C18H24N2O4 (P-1): calculated and measured properties

Volume: calculated: r²SCAN+rVV10 8.5 Å³/atom; r²SCAN+D3(BJ) 8.517 Å³/atom; PET-MAD-S 1.6+D3(BJ) (machine-learned potential) 8.632 Å³/atom; rVV10 8.499 Å³/atom; HSE06+D3 8.631 Å³/atom | expt.: 9.02 Å³/atom (93 K, diffraction)